orthorhombic Hg11K3 (Immm, No. 71), crystal structure from r²SCAN, cell edges a, b, c in order of increasing length; DFT (PBEsol); product ρλ of resistivity and mean free path (constant mean free path, along a): 25.1 ×10⁻¹⁶ Ω m²; product ρλ of resistivity and mean free path (constant mean free path, along b): 31.5 ×10⁻¹⁶ Ω m²; product ρλ of resistivity and mean free path (constant mean free path, along c): 29.3 ×10⁻¹⁶ Ω m²; product ρλ of resistivity and mean free path (constant mean free path, from the conductivity's mean over directions): 28.4 ×10⁻¹⁶ Ω m²
gas-phase ion-pair formation e⁻ + SiMe3I → SiMe3⁺ + I⁻ + e⁻; ωB97M-V//ωB97X-D3(BJ) (remark: not checked against measurements); thermochemical threshold energy at 0 K: 6.66 eV
perovskite compound PbTiO3, (001)-oriented film under +2% biaxial strain, Amm2 phase, pseudocubic axes with a ≤ b; DFT (PBEsol) (remark: not checked against measurements; the cell is polar, so this may be a frozen ferroelectric's response); ionic polarization from formal charges: 54.6 μC/cm²
amorphous In-Zn oxide (In:Zn = 1:2), Zn atom (neighbours O at 1.90, 1.90, 2.00 and 2.05 Å; nearest metal Zn at 2.54 Å; 3.83 Å from the defect) at interstitial H (charge 0; as H on metal; nearest metals Zn at 2.2 Å, In at 2.5 Å, In at 2.6 Å, In at 2.9 Å and Zn at 3.0 Å); r2SCAN meta-GGA (remark: a learned potential made the glass; the structure isn't a minimum in HSE06; the isotropic part lacks core polarization; this form is never the stable one in HSE06); isotropic ⁶⁷Zn hyperfine coupling: 7.2 MHz; principal ⁶⁷Zn hyperfine value (smallest in size): 6.1 MHz; principal ⁶⁷Zn hyperfine value (middle in size): 6.4 MHz; principal ⁶⁷Zn hyperfine value (largest in size): 9.0 MHz
pristine Ru(0001), surface Ru atom (bonded to 9 Ru, and to N of the adsorbate; 0.2 Å above the adsorbate-free surface's top heavy atom; one of 3 alike) beside intact adsorbed HfCp(NMe2)3, coverage 0.99 × 10¹⁴ cm⁻²; PBEsol ΔSCF on r2SCAN+rVV10 geometries (remark: its lab check passed, but had no case like this); core-level Ru 3d5/2 binding energy (from the Fermi level, calibrated to one measured line): 279.83 eV; core-level Ru 3d5/2 binding-energy shift (relative to the substrate's own line): -0.16 eV
porous organosilicate glass (SiCOH) with two methyl groups to three Si (modelled as Si27C18O45H54), one He atom, at one cell's bottleneck, centred 2.55 Å from the nearest atom of the undisturbed glass, closest contact He to H 2.63 Å; r2SCAN on r2SCAN+rVV10 geometries (remark: not checked against measurements; the glass is a bond-switching model); barrier to permeation (highest point of the easiest path through the glass, relative to the free gas): 0.02 eV; barrier to diffusion (highest point of the easiest path through the glass, relative to the lowest site): 0.02 eV
(0001) surface of LaF3, reaction La(CH3)3* → La vacancy + La(CH3)3(g) at a top La atom (originally bonded to 9 F), periodic surface cell, 1.33 nm² in area; HSE06-D3(BJ)//r2SCAN+rVV10 (remark: not checked against measurements); desorption energy of the etch product: 4.98 eV
corundum (Al2O3), diffusion of the C_{O}-v_{O} complex, path: the lowest for long-range travel, charge -2; HSE06 hybrid DFT (remark: not checked against measurements); migration barrier: 4.93 eV
rhombohedral GaInZnO4 (R3m, No. 160), Sn_{In} center, ordered approximant, 1e20 defects/cc, each with charge +1, excl. free-carrier scattering, directional avg.; HSE06 (partly with r2SCAN force constants) + T-matrix and Boltzmann transport (remark: the same calculation in r2SCAN missed its lab check on dopants that give free carriers; the real, disordered material conducts heat much less well); lattice thermal conductivity at 300 K (with only the defect's mass change): 25.4 W/(m K)
Cl at the coincidence interface of Cu(111) with Al-terminated α-Al2O3(0001), one solute atom per 0.72 nm², matched at 13:4 surface cells, rotated by 13.9°, Al2O3 strained by -4.2% and -4.2%; r2SCAN meta-GGA (remark: not checked against measurements; an idealized interface, with no sites tried inside the Al2O3; the cell's two interfaces act on each other across the thin layer; the fracture surfaces are metastable); free-surface segregation energy from a substitutional site in bulk Cu (negative if bound) (solute on the Cu fracture surface): -5.44 eV
NH2/NH-terminated amorphous Si3N4 (4.3 NH2/nm², 4.3 NH/nm²), MoCl5 adsorbed on a full inhibitor layer of acetylacetone (enol) (bound by Hacac + NH2* → C5H7O2* + NH3; 3.4 per nm²), 1.16 nm² supercell, gas pressure 10 Pa; transition-state theory on optB88-vdW//r2SCAN+rVV10 (remark: not checked against measurements; one patch of a glass that a learned potential made; the slab has a lower form; with estimated vibrations); log10 of the equilibrium fractional coverage by the intact molecule, ignoring reactions (400 °C): -3.8
breaking of the Sc-O bond in a cluster model of Sc2O3, ScF2(H2O)-OSc(OH)2(H2O), on reaction with F⁻ in the aqueous phase, with 3 extra explicit water molecules and 1 M etchant, route where the new group first attaches to the metal; LC-ωPBE-D3(BJ)/SMD//B3LYP-D4 (remark: this method missed its lab check; includes the metal's uptake of water; the metal may hold too few waters; forms with a further bridge, which can be much lower, were left out); Gibbs energy of the reactant complex relative to the separated reactants (25 °C): -45.6 kJ/mol; Gibbs energy of the first transition state relative to the separated reactants (Sc-F forms, 25 °C): -22.8 kJ/mol; Gibbs energy of the intermediate relative to the separated reactants (with the bond whole and a new group other than water on the metal, 25 °C): -81.5 kJ/mol; Gibbs energy of the second transition state relative to the separated reactants (Sc-O breaks, 25 °C): -30.2 kJ/mol; Gibbs energy of the product complex relative to the separated reactants (25 °C): -50.0 kJ/mol
Heusler Ga2RhLi; r2SCAN meta-GGA; lattice constant a: 6.007 Å; vs observed: a = 6 Å (single crystal, 295 K, single-crystal X-ray diffraction)
isolated neutral Li–V diatomic system, CM-frame energies, classical scattering off the repulsive wall of the lowest electronic state found; scalar-relativistic PBE0 (remark: not checked against measurements); momentum-transfer cross section (at 100 eV): 1.55 Å²; momentum-transfer cross section (at 300 eV): 0.741 Å²; momentum-transfer cross section (at 1000 eV): 0.295 Å²; momentum-transfer cross section (at 3000 eV): 0.106 Å²
cubic W (Im-3m, No. 229), migration of a substitutional Ru impurity atom into a neighboring V_W, jump vector (0.5, 0.5, 0.5) in fractional coordinates, jump length 2.74 Å; LAK + a wind-force scattering model (remark: the same calculation in r2SCAN missed its lab check; its sign is often wrong in transition metals); electron-wind coefficient K, the wind's effective charge times the resistivity (negative if pushed along the electron flow) (current along the jump): -413 μΩ cm
methylated amorphous SiO2 with 2.8 Si-CH3/nm² and 1.4 OH/nm² (model of SiOCH), reaction O-H* + HfCp2Cl2 → O-Hf(C5H5)Cl2* + CpH (HfCp2Cl2 = dichlorobis(cyclopentadienyl)hafnium), 1.45 nm² supercell, gas pressure 10 Pa; transition-state theory on HSE06-D3(BJ)//r2SCAN+rVV10 (remark: r2SCAN+rVV10 missed its lab check on sticking probabilities; a lower path may exist; one patch of a glass that a learned potential made; the slab may have a lower form; with estimated vibrations); log10 of the net rate per site in s⁻¹, ignoring competing reactions (150 °C): -6.2; log10 of the net rate per site in s⁻¹, ignoring competing reactions (250 °C): -5.5; log10 of the net rate per site in s⁻¹, ignoring competing reactions (350 °C): -5.1; log10 of the net rate per site in s⁻¹, ignoring competing reactions (450 °C): -4.7
aqueous [VOCl(OH)2(H2O)]⁻, trigonal bipyramidal, doublet; ωB97M-V/SMD//B3LYP-D4 with no outer waters; spin population on V: 1.10
gas-phase reaction [LaF3]2 → 2 LaF3; PBE0-D3(BJ) (remark: not checked against measurements); dissociation enthalpy at 298 K: 203.6 kJ/mol; reaction entropy at 298 K and 1 bar: 173 J/(mol K)
bare Ru(0001) vs. methylated a-SiO2 as a SiOCH model (2.8 nm⁻² Si-CH3, 1.4 nm⁻² OH), initial uptake of (ethylcyclopentadienyl)(pyrrolyl)ruthenium after the inhibitor bis(dimethylamino)dimethylsilane (100 Pa; a layer with a one-molecule gap in each cell wherever it stays, which leaves SiOCH with none), gas-phase precursor at a pressure of 10 Pa; transition-state theory on optB88-vdW//r2SCAN+rVV10 (no better than guessing on published processes) (remark: r2SCAN+rVV10 missed its lab check on sticking probabilities; first steps on ideal surfaces, not a film's selectivity; one patch of a glass that a learned potential made; the slab may have a lower form; this approach missed its lab check on selectivity; uptake on Ru(0001) is rough); log10 of the uptake rate on Ru(0001) over that on SiOCH (150 °C): 10.0; log10 of the uptake rate on Ru(0001) over that on SiOCH (350 °C): 3.5
cubic Y2O3 (Ia-3, No. 206), v_{O} center, charge -1, spin 1/2, about C1 symmetry, nucleus: O with 4 Y at 2.21 to 2.33 Å, 2.33 Å from the atom with the most spin; HSE06 hybrid DFT; isotropic ¹⁷O hyperfine coupling a: -7.12 MHz; axial ¹⁷O hyperfine coupling b (A∥ = a + 2b): -2.59 MHz; quadrupole coupling eQVzz/h of ¹⁷O: -1.01 MHz; field-gradient asymmetry η: 0.89; net spin on the atom (in its Voronoi cell): 0.055 electrons; net s spin on the atom (in its PAW sphere): 0.001 electrons
gaseous Pt(C10H5F7NO)2 (C10H5F7NO has SMILES [O-]C(=Cc1ccccn1)C(F)(F)C(F)(F)C(F)(F)F), from the crystal with space group P21/c, 2 formula units per primitive cell, hypothetical packing copied from the Pd analogue; r2SCAN on an unrelaxed geometry taken from a crystal; energy of the S = 1 state relative to the S = 0 state: 214 kJ/mol
3C-SiC (F-43m), interstitial H, charge -1, no free-carrier scattering, 1e20 defects/cm³; HSE06 (partly with r2SCAN force constants) + T-matrix and Boltzmann transport (remark: the same calculation in r2SCAN missed its lab check on dopants that give free carriers; the defect's scattering is probably a little low; may not be converged in the phonon mesh); lattice thermal conductivity at 300 K (free paths limited by boundaries to 20 nm): 33.2 W/(m K); lattice thermal conductivity at 300 K (free paths limited by boundaries to 100 nm): 81.7 W/(m K); lattice thermal conductivity at 300 K (free paths limited by boundaries to 1000 nm): 170 W/(m K)
aqueous oxidation of the Si-Si bond of Si(SiH3)2(OH)-SiH3 (a cluster model of silicon) by H2O2 with H3O⁺, 1 mol dm⁻³ preassociated etchant, 3 further water molecules treated explicitly, oxidation in one elementary step; r2SCAN-D4/SMD//B3LYP-D4 (remark: this method missed its lab check); Gibbs energy barrier at 25 °C (largest rise from the reactants or any minimum reached first): 66.6 kJ/mol; log10 of the Eyring rate per bond in s⁻¹ (25 °C, 1 mol/L of preassociated etchant): 1.1
indium zinc oxide (amorphous, 1 In per 5 Zn), Zn atom (with a share of the trapped electrons; neighbours O at 1.94, 1.94 and 2.03 Å; nearest metal In at 2.68 Å; 1.68 Å from the defect) at an O vacancy (charge 0; the missing O was bonded to 1 In and 4 Zn; nearest metals Zn at 1.7 Å, Zn at 1.7 Å, In at 2.3 Å, Zn at 2.3 Å and Zn at 2.4 Å); LAK ΔSCF on r2SCAN geometries (remark: not checked against measurements; a learned potential made the glass; it may ionize in a larger cell); core-level Zn 2p binding-energy shift (relative to its element's mean in the defect-free film): -0.18 eV